Q: What does PBEsol give for the point defect Se$_{\mathrm{O}}$ in AgSO$_4$ (silver(II) sulfate) (I$\bar{4}$) (1 out of 16)?
A: The density of states N(E) averaged over approximately E$_F$ ± 0.4 eV is 0.313 states/eV per atom.

Q: What does HSE06 give for SrRu$_2$GeAs (I4mm)?
A: The density of states N(E) averaged over approximately E$_F$ ± 0.4 eV is 0.375 states/eV per atom.

Q: What does HSE06 give for Al (aluminum) (I4/mmm)?
A: The density of states N(E) averaged over approximately E$_F$ ± 0.4 eV is 0.345 states/eV per atom.

Task: estimate the r2SCAN result for the point defect Na$_{\mathrm{Ca}}$ in Ca$_2$PtAu (Fm$\bar{3}$m) (1 out of 16).
Answer: density of states N(E) averaged over approximately E$_F$ ± 0.4 eV 0.412 states/eV per atom

Task: estimate the BLYP result for a neutral Zr vacancy in MgSc2ZrO (P4/mmm) (40-atom cell).
Answer: density of states N(E) averaged over approximately E$_F$ ± 0.4 eV 0.738 states/eV per atom

Task: estimate the BEEF-vdW result for Rh$_4$Sn$_5$ (Fmmm).
Answer: density of states N(E) averaged over approximately E$_F$ ± 0.4 eV 0.418 states/eV per atom

Task: estimate the r2SCAN result for MoCrC$_2$ (P6$_3$/mmc).
Answer: density of states N(E) averaged over approximately E$_F$ ± 0.4 eV 0.569 states/eV per atom

Task: estimate the rev-vdW-DF2 result for Sc$_3$Rh$_2$In$_3$ (P$\bar{6}$2m).
Answer: density of states N(E) averaged over approximately E$_F$ ± 0.4 eV 0.632 states/eV per atom

Q: What does HSE06 give for the point defect Si$_{\mathrm{C}}$ in Ti$_6$CSb$_2$ (P$\bar{6}$2m) (1 out of 6)?
A: The density of states N(E) averaged over approximately E$_F$ ± 0.4 eV is 0.559 states/eV per atom.

Q: What does r2SCAN give for Hf$_6$CuZn$_5$ (C2/m)?
A: The density of states N(E) averaged over approximately E$_F$ ± 0.4 eV is 0.639 states/eV per atom.

Experiment gives MnCo2Ge (Fm-3m) an ordered moment of 3.25 μB (for Mn, XMCD).
Q: What does r2SCAN give for Heusler MnCo$_2$Ge?
A: The density of states N(E) averaged over approximately E$_F$ ± 0.4 eV is 0.360 states/eV per atom, the spin polarization near E$_F$ is 63.24 % and the maximum local spin moment is 3.226 μB.

Q: What does HSE12 give for the point defect Pb$_{\mathrm{Sn}}$ (site 1 of 2) in Mg$_2$Sn$_5$ (P4/mbm) (5% Pb doping) (remark: doubtful)?
A: The density of states N(E) averaged over approximately E$_F$ ± 0.4 eV is 0.391 states/eV per atom.